Task: estimate the PET-OMAD-S (machine-learned potential) result for AlIn3PAs3 in Pm.
Answer: shear modulus (Hill average) 28.14 GPa, Young's modulus (Hill average) 72.93 GPa, energy of mixing from In4PAs3 and Al4PAs3 in the Pmm2 structure 6.058 meV/atom, Poisson's ratio (Hill average) 0.296, Vickers hardness (empirical estimate) 4.249 GPa and longitudinal speed of sound in a polycrystal 4.408 km/s

Q: What does PBE give for FeScO3 in R32?
A: The largest spin moment on one atom is 3.944 μB.
Experimentally, FeScO3 (R3c) has an ordered moment of 3.71 μB (for Fe, roughly, at 5 K).